Computed values

We ran GGA-PBE on the point defect V_Ga× (next to 8 Ga, 3 Nb and 1 Ta) in TaNbGa6 [C2/m, no. 12] (24-atom cell) and found that its density of states within about 0.4 eV of the Fermi level is 0.318 states/eV per atom.

When As substituting for Sn in SnSi9 [R3m] (1 in 4) is calculated with GGA-PBEsol, the calculated widest gap near the Fermi level is 0.203 eV and the calculated gap between filled and empty levels is 0.000 eV.

We ran r2SCAN+rVV10 on HfTiSi2O8 [Imm2, no. 44] and found that its mean electron effective mass is 2.14 m_e.

We ran LDA on a neutral Te vacancy (next to 2 Co and 1 Pd) in CoPdTe4 [P2/m] (under -1.6% of biaxial strain in the (001) plane ({10-10} on the underlying hexagonal axes), 24-atom cell) and found that its density of states within about 0.4 eV of the Fermi level is 0.511 states/eV per atom.

When the point defect Hg_Al (site 3 of 3) in tetragonal ZrAl3 (16.7% Hg) is calculated with r²SCAN, the lattice constant a is 4.101 Å, the lattice constant c is 17.22 Å, the mean distance from the doped site to its 12 nearest neighbours is 2.962 Å and the change in volume per atom is 5.228 %.

When the point defect O_N (next to 4 Ge) in Ge5SiN8 [R-3m, no. 166] (1 in 16) is calculated with PBE+D3 (remark: doubtful: it includes the strain energy of another functional's geometry), the substitution energy is -1.02 eV.

When the (11-20) face of GaAl3As4 [P-3m1, no. 164] (9.3 Å film) is calculated with GGA-PBEsol, the surface energy is 0.72 J/m2.

We ran revPBE on Pt3Rh5 [I4/mmm] (remark: doubtful: it includes the strain energy of another functional's geometry) and found that its energy of mixing from Rh and Pt in the Fm-3m structure is -15.62 meV/atom.

We ran r2SCAN+D3(BJ) on the (11-20) face of ZnSiN2 [P3m1, no. 156] (4.6 Å film) and found that its surface energy is 1.77 J/m2.

When FeCo2Pd2 [C2/m, no. 12] is calculated with GGA-PBEsol, the volume is 12.4 Å³/atom.

When BaPd2PAs [P4/mmm, no. 123] is calculated with GGA-PBEsol, the lattice constant a is 4.265 Å and the lattice constant c is 11.43 Å.

We ran GGA-PBE on the (11-20) face of HfNbN2 [P-6m2, no. 187] (7.6 Å film) and found that its work function is 4.00 eV.

We ran LDA on the point defect H_i× in trigonal Te (27-atom cell, from the pure elements) and found that its formation energy is 1.12 eV.

When a two-dimensional (2D) nanosheet of C [R-3m, no. 166] (2 layers) is calculated with rVV10, the lowest optical phonon at the zone centre (negative if imaginary) is -36.14 cm⁻¹.

When NbB2 [Cmmm, no. 65] is calculated with GGA-PBEsol, the density of states within about 0.4 eV of the Fermi level is 0.324 states/eV per atom, the Drude plasma energy (mean over directions) is 8.492 eV and the resistivity times mean free path, ρλ (mean over directions) is 6.057 10⁻¹⁶ Ω m².

We ran BLYP on rhombohedral Al4C3 [R-3m] and found that its calculated band gap is 1.58 eV. Measurements on it find a band gap of 3.0 eV (approximate value).

When the point defect Sn_Sb (site 4 of 4) in Ga3Al3As2Sb4 [Cm, no. 8] (25% Sn) is calculated with r²SCAN, the calculated gap between filled and empty levels is 0.000 eV.

We ran LDA on the (001) face of Ru2Rh [C2/c, no. 15] (8.5 Å film) and found that its density of states within about 0.2 eV of the Fermi level is 1.215 states/eV per atom.

We ran GGA-PBE on the (100) surface of C54 TiSi2 [Fddd] (4.8 Å film) and found that its density of states within about 0.2 eV of the Fermi level is 0.620 states/eV per atom.

When Cd6SeSTe4 [Cm, no. 8] is calculated with GGA-PBE, the energy of mixing from Cd3STe2 and Cd3SeTe2 in the Cm structure is 0.132 meV/atom.

We ran HSEsol on Si substituting for Al in zinc-blende AlAs [F-43m] (1 in 16) and found that its calculated widest gap near the Fermi level is 1.955 eV and its calculated gap between filled and empty levels is 0.000 eV. In the lab, undoped AlAs (zinc blende, F-43m) shows a band gap of 2.1 eV (photoresponse of surface barrier contact).

We ran MACE-MPA-0 (machine-learned potential) on a neutral O vacancy (next to 3 Al and 1 Sc) in ScAl3O6 [Cm] (30-atom cell, from the pure elements) and found that its formation energy is 7.70 eV.

We ran r²SCAN on ScTaRu2Si2 [Pmn2_1, no. 31] and found that its calculated band gap is 0.00 eV.

When the point defect Se_F in H4AsF [P6_3mc, no. 186] (1 in 6) is calculated with RPBE (remark: doubtful: it includes the strain energy of another functional's geometry), the substitution energy is 4.32 eV.

We ran GGA-PBEsol on La3YN4 [Pm-3m, no. 221] (remark: doubtful: the cell and its end members may not have kept one structure) and found that its energy of mixing from LaN and YN in the Fm-3m structure is 60.35 meV/atom.

When the (100) face of ScGaO3 [C2/m, no. 12] (18.8 Å film) is calculated with GGA-PBE (remark: doubtful: it includes the strain energy of another functional's geometry), the surface energy is 0.52 J/m2.

When the point defect V_Fe× in ilmenite TiFeO3 (40-atom cell) is calculated with GGA-PBEsol, the mean outward shift of the defect site's first shell of neighbours is 0.115 Å and the largest shift of a host atom is 0.151 Å.

We ran GGA-PBEsol on the (110) face of CdHgTe2 [Pmc2_1, no. 26] (8.0 Å film) and found that its surface energy is 0.18 J/m2.

When the (010) face of SnGe2Se3 [Cm, no. 8] (8.0 Å film) is calculated with HSEsol, the ionization energy is 5.18 eV.

When the (001) surface of InBi [P4/nmm] (9.7 Å film) is calculated with GGA-PBE, the work function is 4.16 eV.

We ran MACE-MPA-0 (machine-learned potential) on Fe2Ni3 [R-3m] and found that its bulk modulus is 176 GPa.

When the (10-10) face of 2H-AlP (10.0 Å film) is calculated with GGA-PBE (remark: doubtful: it includes the strain energy of another functional's geometry), the surface energy is 0.79 J/m2.